Calculated properties

compound	symmetry	measured	method	a [Å]	unit-cell parameter b [Å]	c-axis length [Å]
CsGdCdSe3	Cmcm, No. 63	a = 4.278, b = 15.832, c = 11.155 Å (153 K, diffraction, on the paper's own axes)	LDA	4.198	15.436	10.886